At the r2SCAN level, Au4Ag2Cd3 in C2/m ((010) plane strained biaxially by -1.6%) shows a mean atomic volume of 18.5 Å3/atom.
At the PBEsol level, CdMnS2 in Cm ((100) plane strained biaxially by +0.5%) shows a mean atomic volume of 22.4 Å3/atom.
According to r2SCAN, La2TiN2S2 in I4/mmm has a mean atomic volume of 17.6 Å3/atom.
At the r2SCAN level, ruthenium metal (Ru) shows a mean atomic volume of 13.5 Å3/atom. As measured, Ru (P63/mmc) has a volume of 13.55 Å³/atom (diffraction).
At the PBEsol level, BaSi2 in P4332 (at 4.5 GPa) shows a mean atomic volume of 23.2 Å3/atom. When BaSi2 (P-3m1) at ambient pressure is measured, the volume is 25.20 Å³/atom (diffraction).
According to r2SCAN, Fr2AgCl6 in Fm-3m (at 3 GPa) has a mean atomic volume of 27.0 Å3/atom.
According to HSE06, TiW2NiSi4 in Pm (-1.2% uniaxial strain along [010]) has a mean atomic volume of 13.5 Å3/atom.
At the HSE06 level, α-vanadia (remark: doubtful: it relaxed to a cell whose proportions differ from the given one's by over 8%) shows a mean atomic volume of 13.5 Å3/atom. In experiments on it, the volume is 12.65 Å³/atom (diffraction).
According to HSE06, TiIrCu4 in F-43m ((001) plane strained biaxially by +1.2%) has a mean atomic volume of 12.8 Å3/atom.
According to MACE-MPA-0 (machine-learned potential), MnRu4Pb3 in I4/mmm (-0.8% biaxial strain in the (001) plane) has a mean atomic volume of 17.1 Å3/atom.
According to PBEsol, RbLaV2O6 in Fm-3m has a mean atomic volume of 11.3 Å3/atom.
At the r2SCAN+rVV10 level, TaW3S8 in P-6m2 shows a mean atomic volume of 18.5 Å3/atom.
According to PBEsol, NbPd2Al in P4/mmm has a mean atomic volume of 14.9 Å3/atom.
At the SevenNet-l3i5+D3(BJ) (machine-learned potential) level, delafossite copper indium oxide in R-3m (uniaxial strain ∥ [1-100]: -1.5%) shows a mean atomic volume of 13.8 Å3/atom. Experimentally, unstrained CuInO2 (R-3m) has a volume of 13.60 Å³/atom (diffraction).
At the r2SCAN level, Ba2Ir3O8 in C2/m ((001) plane strained biaxially by +2.4%) shows a mean atomic volume of 15.6 Å3/atom.
At the SG4 level, Ti4VIn3 in I4/mmm shows a mean atomic volume of 17.5 Å3/atom.